First-principles data

Pd₆Ni₂Te in Cmmm by DFT-PBEsol (remark: the magnetic order is undecided) -> magnetic moment 0.25 μ_B/atom
Y₈Ge in P6̄2m by DFT-r2SCAN -> calculated band gap 0.00 eV
Nb2V5Cu3 in Pmm2 by DFT-r2SCAN -> E_form 0.01 eV per atom
Ga₅ScAs in Cmcm by DFT-r2SCAN -> calculated band gap 0.00 eV
SrO2 in Immm by DFT-r2SCAN -> volume 15.2 Å3/atom [lab value: SrO2 (I4/mmm): volume 13.76 Å³/atom (diffraction)]
diboron trisulfide (B₂S₃) in I2₁3 by DFT-r2SCAN -> E_form -0.41 eV per atom [lab value: B2S3 (phase not stated): formation enthalpy -56.6 kcal/mol (298 K)]
BeV₁₂Nb₄SiB₈ in P4/mcc, (112)-oriented surface by DFT-r2SCAN -> WF 3.91 eV
CuCsTe₃Se in P2₁2₁2₁ by r²SCAN+rVV10 -> shear modulus 10 GPa, Young's modulus 26 GPa